Calculated properties

r²SCAN-L run on Cd3Cs2Te4 (Ibam) finished: mean atomic volume = 39.1 Å3/atom [lab value: volume = 37.08 Å³/atom (diffraction)]